Simulation summary

PBEsol predicts that beta-MgMoO4 [C2/m] has a calculated electronic band gap of 3.71 eV. In experiments on MgMoO4 (C2/m), the optical gap is 4.97 eV (the energy at which the edge's Urbach tails converge, from 100 to 500 K, by optical absorption, on a single crystal).
revPBE predicts that RbPb$_{2}$Cl$_{5}$ [P2$_{1}$/c] has a calculated direct gap E$_{g}$^dir of 3.52 eV. Measurements on it find a band gap of 4.83 eV (monoclinic).
RPBE predicts that K$_{3}$SmGa$_{3}$B$_{12}$S$_{12}$I [P6$_{3}$22] has a heat of formation of -0.80 eV per atom.
revPBE+D3 gives rock salt strontium selenide [Fm$\bar{3}$m] an ion-clamped dielectric constant of 5.18. In experiments on it, the electronic permittivity is 4.9 (rock-salt).
LDA predicts that wurtzite beryllium oxide has a bulk modulus B of 232 GPa. Experimentally, it has a bulk modulus of 228 GPa.
r2SCAN+D4 gives YB6 [Pm-3m] a V/N of 9.7 Å³ per atom.
r²SCAN predicts that AgBiP$_{2}$Se$_{6}$ [R$\bar{3}$] has a heat of formation of -0.24 eV per atom.
r2SCANh predicts that mullite-type Bi$_{2}$Ga$_{4}$O$_{9}$ has a bulk modulus B of 108 GPa. In the lab, it shows a bulk modulus of 102 GPa (synchrotron powder XRD in diamond anvil cell).
optB86b-vdW predicts that tephroite (manganese orthosilicate) has a lattice parameter a of 10.502 Å, a lattice constant b of 6.252 Å and a lattice constant c of 4.908 Å. Measurements on Mn2SiO4 (Pnma) find a = 10.596, b = 6.257, c = 4.902 Å (diffraction, on the paper's own axes).
r2SCAN0 predicts that chalcopyrite zinc tin arsenide has a calculated electronic band gap of 1.59 eV. Experimentally, ZnSnAs2 (I-42d) has a band gap of 0.59 eV (single crystal).
rVV10 predicts that CsCl-type cobalt aluminide has a V/N of 11.7 Å³ per atom.
PBE predicts that Cs$_{2}$CdGe$_{3}$Se$_{8}$ [P2$_{1}$2$_{1}$2$_{1}$] has a V/N of 35.3 Å³ per atom. In the lab, it shows a volume of 31.10 Å³/atom (293 K, diffraction).
r2SCAN+D4 predicts that AlTi4N3 [P63/mmc] has a modulus of elasticity in shear (isotropic) of 167 GPa, an orientation-averaged Young's modulus of 399 GPa, a polycrystalline Poisson's ratio ν of 0.192, an elastic stiffness constant C$_{11}$ of 445 GPa, an elastic stiffness constant C$_{12}$ of 109 GPa and an elastic stiffness constant C$_{13}$ of 109 GPa. In experiments on it, the shear modulus is 127 GPa, the Young's modulus is 310 GPa (polycrystal, less than 1 vol% TiN) and the Poisson's ratio is 0.22 (polycrystal, 295 K, ultrasonic pulse-echo).
r2SCAN, corrected for spin-orbit coupling predicts that RhSn$_{2}$ [I4/mcm] has a heat of formation of -0.35 eV per atom.
PBE+D3 gives Y-123 (yttrium barium copper oxide) a sound velocity, longitudinal of 5.58 km s⁻¹, a shear wave velocity of 3.03 km s⁻¹ and a θ$_{Debye}$ of 422 K. In experiments on Ba2YCu3O7 (Pmmm), the longitudinal speed of sound is 4.2 km/s (ceramic, 300 K), the transverse speed of sound is 2.6 km/s (ceramic, 300 K) and the Debye temperature is 371 K (Y-123, calorimetric, sample with double transition, fit for T^2 = 0.16-36 K2, low-temperature specific heat).
r2SCAN+D3 gives B2 YRh [Pm-3m] a spin moment at the Rh site of 0.00 μ_B.
RPBE gives c-boron nitride (remark: without LO-TO splitting) an ω$_{max}$(Γ) of 1012 cm^-1. Measurements on it find a highest zone-centre phonon of 1056 cm⁻¹ (zinc blende (cubic), Raman scattering).
HSE06, Reuss's bound, as under hydrostatic pressure predicts that calcite-type manganese carbonate has a bulk modulus B of 102 GPa. When MnCO3 (R-3c) is measured, the bulk modulus is 107 GPa.
LAK gives LaRu4Sb12 [Im-3] a V/N of 25.2 Å³ per atom.
rev-vdW-DF2 gives tetragonal Nb$_{5}$Ge$_{3}$ a V/N of 16.6 Å³ per atom.
HSE06 gives ZnSc$_{2}$S$_{4}$ thiospinel a calculated electronic band gap of 1.59 eV. Measurements on it find a band gap of 2.1 eV (spinel).
BLYP gives rutile magnesium fluoride [P4$_{2}$/mnm] (remark: without LO-TO splitting) an ω$_{max}$(Γ) of 484 cm^-1. Measurements on MgF2 (P42/mnm) find a highest zone-centre phonon of 515 cm⁻¹ (polarized Raman scattering at room temperature).
r2SCAN0 predicts that KI [Fm-3m] has a θ$_{Debye}$ of 137 K. Experimentally, KI (Fm-3m) has a Debye temperature of 131 K (NaCl structure, 298 K, from elastic constants).
vdW-DF3-opt2 gives orthorhombic samarium aluminate a lattice parameter a of 5.303 Å, a lattice constant b of 7.484 Å and a lattice constant c of 5.292 Å. When it is measured, a = 5.29, b = 7.474, c = 5.291 Å (diffraction, on the paper's own axes).